Simulation summary

## Cu3Mo2O9 in Pnma, (001) surface
r2SCAN results
surface energy γ: 0.38 J m-2

## half-Heusler LiMgSb in F-43m, no. 216
the relaxation of a second structure type (r2SCAN) results
DFT bandgap change ΔE_g on going to the ZrBeSi-type phase: -1.53 eV
volume difference of the ZrBeSi-type polymorph relative to the original structure: -8.7 %

## D019 Fe3Sn in P63/mmc
r2SCAN results
calculated E_gap: 0.00 eV

## Th2N2Te in I4/mmm, no. 139
the RPA on the volume (on r2SCAN's orbitals) results
RPA equilibrium volume: 21.98 Å³/atom
lab value: volume 21.81 Å³/atom (diffraction)

## tetragonal ZrOS
derived from DFT (r2SCAN) results
starting DFT (r2SCAN) gap for G0W0: 1.19 eV

## NbFeB in P-62m
PBEsol+DMFT at 600 K with a fixed double counting, paramagnetic results
calculated paramagnetic-phase band gap from dynamical mean-field theory: 0.0 eV
m*/m_band (DMFT): 1.65
linear specific-heat coefficient γ (DMFT, per f.u.): 7.1 mJ/(mol K²)
DMFT instantaneous local magnetic moment: 1.804 μB
local magnetic moment at long times in dynamical mean-field theory: 0.51 μB

## LiFeGeO4 in Imma
r2SCAN+U results
magnetization M: 0.00 μB/atom

## Ag2B2Se3S in C2, (210) surface
r2SCAN results
surface energy γ: 0.28 J m-2

## Mn2GaO2(BO3) in Pbam, no. 55
r2SCAN+U results
theoretical density: 4.90 g/cm3

## AcBiSe in P4/nmm, no. 129
HSE06 results
calculated E_gap: 0.00 eV

## triclinic NbS3
HSE06, with r2SCAN's spin-orbit correction results
calculated absorber band gap in the cell: 1.09 eV
lab value: band gap 1.0 eV (photoconduction edge)

## CuGaSeS in Cc
r2SCAN results
shear elastic modulus: 36 GPa
elastic modulus (E): 93 GPa

## SmHfF7 in P2_1, no. 4
r2SCAN+rVV10 results
remark: 4f moments left out
magnetization M: 0.00 μB/atom

## KCu4S3 (103) in P4/mmm, no. 123
r2SCAN results
remark: perhaps lowered by a distortion
surface energy γ: 0.32 J m-2

## Ti10Al3Sb3 in P-62m, no. 189
r2SCAN results
theoretical density: 5.41 g/cm3
signed distance to the hull of all other phases (positive above): 51 meV per atom
E_coh per atom: 4.55 eV/atom
N(E_F): 0.62 per eV per atom

## TiAsTe in Immm, no. 71
r2SCAN+rVV10 results
compression modulus: 92 GPa